Computed values

* La13Bi11O24Se12 (Amm2): HSE06 ΔEf -2.20 eV/atom
* VB2O4 (C2/c), temperature: 300, grain: 20: Boltzmann equation in the hybrid HSE06 HSE06-BTE average phonon linewidth normalized by frequency at 300 K 0.46 %, off-diagonal share of the lattice thermal conductivity at 300 K in an HSE06 BTE calculation 0.82 %
* AlTi(BO3)2 (R-3): r²SCAN+U volume 8.7 Å^3/atom
* cubic gadolinia: r²SCAN incompressibility 142 GPa [expt.: bulk modulus 134 GPa (powder, equation of state)]
* Sc6O5 (C2/m): PBEsol magnetic moment per atom 0.00 μB/atom
* Mg2Be8Se7S3 (P-4m2): a learned potential, quasi-harmonic to first order, on a structure that the potential relaxed and DFT didn't coefficient of linear thermal expansion parallel to c at 300 K (machine learning force field) 6.1 10⁻⁶/K
* Ti5Pt3 (P63/mcm): PBEsol product of bulk resistivity and electron mean free path 18.2 10⁻¹⁶ Ω m², ρλ along the best axis 10.2 10⁻¹⁶ Ω m², ρλ figure of merit along the least favorable axis 29.7 10⁻¹⁶ Ω m², transport spin polarization (negative if minority spins dominate) 0.00 %
* La2Rh3Al9 (Cmcm): r²SCAN transport spin polarization (negative if minority spins dominate) 0.00 %, lowest Drude plasma frequency in any crystal direction 2.10 eV, highest Drude plasma frequency along any direction 3.28 eV, product of bulk resistivity and electron mean free path 24.2 10⁻¹⁶ Ω m², ρλ along the best axis 18.4 10⁻¹⁶ Ω m², ρλ figure of merit along the least favorable axis 40.9 10⁻¹⁶ Ω m²
* Ba4Pb2Mg11F34 (P-1): r²SCAN incompressibility 66 GPa
* Ca4CoHf5Ti5TaO28 (P1): G0W0@r²SCAN calculated Eg,dir − Eg (G0W0, no excitonic effects) 0.02 eV
* SrSnS2 (Pm): HSE06 calculated minimum vertical gap between the valence and conduction bands 1.04 eV
* Li3Pt4Ge (Cmmm): r²SCAN density 14.00 g/cm³, signed distance to the hull of all other phases (positive above) 8 meV/atom, atomization energy per atom 4.56 eV/atom, density of states at the Fermi level 0.13 per eV per atom
* Cu2ZnGeTe4 (Pc): r²SCAN+rVV10 rigidity modulus 27 GPa, elastic modulus 70 GPa
* CuAuGaAlTe4 (I-4): r²SCAN+rVV10 density 6.38 g/cm³, signed distance to the hull of all other phases (positive above) 26 meV/atom, atomization energy per atom 3.40 eV/atom
* PaCoGe (Pnma): HSE06 calculated minimum vertical gap between the valence and conduction bands 0.84 eV
* ScTi4Si2N8 (R-3m): r²SCAN magnetic moment per atom 0.00 μB/atom
* ReAlGe (P4/nmm): r²SCAN density 11.04 g/cm³, signed distance to the hull of all other phases (positive above) 32 meV/atom, atomization energy per atom 5.23 eV/atom
* HgBe4Te5 (120) (I-4): r²SCAN ionisation energy 5.49 eV
* Ag2PdO3 (R3c): HSE06 calculated minimum vertical gap between the valence and conduction bands 1.68 eV
* InGa2N3 (Cmc21): r²SCAN+rVV10 volume 12.6 Å^3/atom
* BeGaNS (R3m): HSE06 with spin-orbit coupling where it matters, over all directions electron effective mass 0.23 m₀
* CaBiGaTiO6 (Pc): r²SCANh static relative permittivity 150.5
* U2Mo (P6/mmm): r²SCAN+rVV10 rigidity modulus 88 GPa, elastic modulus 230 GPa
* La2Bi4O9 (C2): r²SCANh volume 16.8 Å^3/atom
* LuMg2S3 (10-12) (P-3m1): r²SCAN+rVV10 WF 2.27 eV
* AgAlSi2As4 (I-4): r²SCANh ΔEf -0.20 eV/atom
* Zr2Ta3C4O (R-3m): r²SCAN volume 11.7 Å^3/atom
* PtHg4 (Im-3m), (321) surface: r²SCAN γ_surf 0.71 J/m^2
* AlTi3N4 (Pm-3m): r²SCAN volume 9.3 Å^3/atom
* Li2IrSi3 (P63/mmc): r²SCAN+rVV10 magnetic moment per atom 0.00 μB/atom
* MgGa2GeN4 (Pmn21): evGW0 calculated band gap 4.16 eV
* ZrCoBe (P63/mmc): r²SCAN+rVV10 volume 13.6 Å^3/atom